Simulation summary

At the DFT-r2SCAN level, K2MgZrSe2S2 [P2/m, monoclinic] shows a mean S–neighbor distance (3 nearest neighbors) of 2.672 Å and a mean Se–neighbor distance (3 nearest neighbors) of 2.694 Å.
According to DFT-HSE06, substitutional aluminum on the germanium site (AlGe) in Ti3Ir2Ge3 (titanium iridium germanide) [P-62m, hexagonal] (1 in 9) has a substitution energy of -0.01 eV.
According to DFT-r2SCAN, the (110) surface plane of Ta5W4 intermetallic [I4/mmm, tetragonal] (20.5 Å film) has an avg. NN distance r_NN of 2.753 Å, a film thickness (nucleus to nucleus) of 18.22 Å and a minimum distance between any two atoms of 2.733 Å.
At the DFT-HSE06 level, Cs6AgAu3I2 [C2] shows an atomic volume of 56.1 A^3/atom.
According to TASK, CaSbO4 (110) [P-1, triclinic] (11.4 Å film) has a valence band maximum below the vacuum level of 6.30 eV.
At the DFT-PBEsol level, substitutional tungsten on the niobium site (WNb) (site 2 of 2) in Ti5Nb3CN7 [Cm, monoclinic] (1 in 6) shows an electronic density of states near the Fermi level (within about 0.4 eV) of 0.404 states/eV per atom.
At the HISS level, Ti3Au5 intermetallic [P4/mmm, tetragonal] shows a theoretical E_gap of 0.00 eV.
At the DFT-PBEsol level, Sc substituting for Hf (8-fold site) in Hf5Ir3 [P63/mcm] (1 in 20) shows a substitution energy of -0.05 eV.
According to r²SCAN+SOC, the (110) surface plane of RhPt5Pd4 intermetallic [P4/mmm, tetragonal] (3.9 Å film) has a work function Φ of 5.43 eV.
At the DFT-r2SCAN level, substitutional chromium on the vanadium site (Cr_V) in VP2O7 [P21, monoclinic] (1 in 4) (remark: doubtful) shows a substitution energy of 1.48 eV.
According to DFT-r2SCAN, Rb6Ag3Cr3Se2Cl16 [P1, triclinic] (middle pair) has a shortest Se–Se distance of 2.858 Å.
According to HSE06+D3(BJ), Mg4Se2IBr3 [Cm, monoclinic] (remark: doubtful: it includes the strain energy of another functional's geometry) has a mixing energy relative to Mg2SeI2 and Mg2SeBr2 in the P-3m1 structure of 3.645 meV atom⁻¹.
At the DFT-r2SCAN level, Zr6NiSi5 (zirconium nickel silicide) [Amm2, orthorhombic] (middle pair) shows a shortest Ni–Ni distance of 3.727 Å.
At the PBEsol+DMFT level, substitutional cobalt on the nickel site (CoNi) in rhombohedral double perovskite La2MnNiO6 (1 in 4) shows a largest paramagnetic-state d-shell local moment at long times of 2.968 Bohr magnetons and a largest instantaneous d-shell magnetic moment of 3.156 Bohr magnetons.
According to DFT-HSE06, Ta3MoAs3P [Cm, monoclinic] (remark: doubtful: it includes the strain energy of another functional's geometry) has an E_form of -0.69 eV atom⁻¹.
At the DFT-HSE06 level, a neutral lead vacancy (VPb) (site 1 of 2) in Pb4SnS5 (lead tin sulfide) [C2/m, monoclinic] (30-atom cell) shows a theoretical largest spacing between adjacent energy levels near the Fermi level of 0.905 eV and a theoretical E_LUMO − E_HOMO of 0.905 eV. Experiment gives undoped Pb0.8Sn0.2S (alloy, Pnma) a band gap of 1.22 eV (295 K, diffuse reflectance).